Computed values

Ba3Ce2(CO3)5F2 (C2/m) by r2SCAN+U => bulk modulus 74 GPa
intermetallic Y2Pt2In (No. 127) by DFT-r2SCAN => stiffness matrix element C11 144 GPa, stiffness matrix element C12 92.2 GPa, stiffness matrix element C13 85.8 GPa, stiffness matrix element C33 144 GPa, stiffness matrix element C44 47.8 GPa, stiffness matrix element C66 45.2 GPa
Fe2Ti3WP6O24 (No. 1) by r2SCAN+U => nearest-neighbour P–O distance 1.50 angstrom, nearest-neighbour Ti–O distance 1.87 angstrom, nearest-neighbour W–O distance 2.07 angstrom, nearest-neighbour Fe–O distance 2.12 angstrom
SeS (P1) by r2SCAN+rVV10 shifted to the HSE06 gap => computed offset of the absorption onset above the band gap 0.26 eV, direct absorption edge (α = 10 μm⁻¹) 2.61 eV, direct-transition absorption coefficient α(589 nm) 0.00 per μm, ideal solar cell efficiency for a 0.5 μm thick absorber with direct absorption only 11.3 %
sodium copper zirconium telluride NaCuZrTe3 (No. 62) by r2SCAN+rVV10 => 3d-projected electron count per Cu site in the occupied bands 9.8, DOS-weighted average of E − E_VBM over occupied Cu 3d states -2.74 eV, 4d-projected electron count per Zr site in the occupied bands 2.9, DOS-weighted average of E − E_VBM over occupied Zr 4d states -2.96 eV, 5s-projected electron count per Te site in the occupied bands 1.8, DOS-weighted average of E − E_VBM over occupied Te 5s states -11.34 eV
intermetallic Sc3Cu4Ga4 (No. 71) by DFT-r2SCAN => DOS(EF) 0.65 per eV per atom
intermetallic Ba3Pd4Ag2 (No. 12) by DFT-r2SCAN => 5p-projected electron count per Ba site in the occupied bands 6.0, barium 5p band centre (filled states only, Fermi level at zero) -13.54 eV, 4d-projected electron count per Pd site in the occupied bands 9.6, palladium 4d band centre (filled states only, Fermi level at zero) -2.26 eV, 4d-projected electron count per Ag site in the occupied bands 9.9, silver 4d band centre (filled states only, Fermi level at zero) -4.79 eV
CsGdS2O8 (No. 155) by DFT-r2SCAN => formation energy per atom -2.22 eV per atom
MnTiN2 (I41/amd) by DFT-r2SCAN => volume 9.6 Å³ per atom
rubidium potassium molybdenum oxide RbK2MoO4 (No. 42) by r2SCAN+U => total magnetic moment per atom 0.00 Bohr magnetons per atom
MnK2Si3O8 (No. 1) by r2SCAN+U => net magnetization 0.28 T
rock-salt SrTe (Fm-3m) by DFT-HSE06 => computed bandgap 2.44 eV [experiment: smallest direct gap 3.6 eV (optical spectroscopy)]